{"compound": "hexagonal BaSi2 (barium silicide)", "space_group": "P6/mmm, hexagonal", "method": "rVV10+SOC", "volume [Å³/atom]": 25.9, "experimental value": "volume = 26.87 Å³/atom (diffraction)"}
{"compound": "Sc4In2GaN7", "space_group": "I4mm", "method": "PBEsol", "volume [Å³/atom]": 11.4}
{"compound": "orthorhombic SrCu3InS4 (strontium copper indium sulfide)", "space_group": "Ama2, orthorhombic", "method": "SevenNet-l3i5 (machine-learned potential)", "volume [Å³/atom]": 20.6}
{"compound": "Ta7In", "space_group": "Cmmm", "method": "PBEsol", "volume [Å³/atom]": 18.0}
{"compound": "trigonal Ca3TiAl2O9 (calcium titanium aluminum oxide)", "space_group": "P-3m1, trigonal", "method": "GAM", "volume [Å³/atom]": 11.0}
{"compound": "trigonal Bi2CN2O2", "space_group": "P-3m1, trigonal", "method": "BEEF-vdW", "volume [Å³/atom]": 16.3}
{"compound": "monoclinic TiMoTaC3 (titanium molybdenum tantalum carbide)", "space_group": "C2, monoclinic", "method": "PET-OMat-S (machine-learned potential)", "volume [Å³/atom]": 10.6}
{"compound": "Pb3SnSe2Te2", "space_group": "P4/mmm", "system": "+0.75% uniaxial strain along [110]", "method": "GFN1-xTB (tight binding)", "volume [Å³/atom]": 27.3}
{"compound": "CdSnSSe", "space_group": "Pmm2", "system": "at 8 GPa", "method": "r²SCAN+rVV10", "volume [Å³/atom]": 20.9}
{"compound": "monoclinic Zr2Co2Cu intermetallic", "space_group": "C2/c, monoclinic", "method": "EAM (force field)", "remark": "doubtful: it relaxed to a cell whose proportions differ from the given one's by over 8%", "volume [Å³/atom]": 15.0}
{"compound": "tetragonal La2CoAuC (lanthanum cobalt gold carbide)", "space_group": "P4/mmm, tetragonal", "method": "optB88-vdW", "volume [Å³/atom]": 21.0}
{"compound": "cubic MnCo2 intermetallic", "space_group": "Fd-3m, cubic", "method": "PET-OMat-S (machine-learned potential)", "volume [Å³/atom]": 12.3}
{"compound": "monoclinic La3AsS3", "space_group": "P2_1/m, monoclinic", "system": "under uniaxial strain of +0.8% in the [001] direction", "method": "HSE06", "volume [Å³/atom]": 29.1}
{"compound": "Pd2AgCu2In", "space_group": "P-6m2", "system": "at 16 GPa", "method": "PBEsol", "volume [Å³/atom]": 13.6}
{"compound": "NbPt4SSe9", "space_group": "P3m1", "method": "rev-vdW-DF2", "volume [Å³/atom]": 21.1}
{"compound": "orthorhombic FeRuO4 (iron ruthenium oxide)", "space_group": "Imm2, orthorhombic", "method": "r²SCAN", "remark": "doubtful: the cell isn't fully relaxed", "volume [Å³/atom]": 10.0}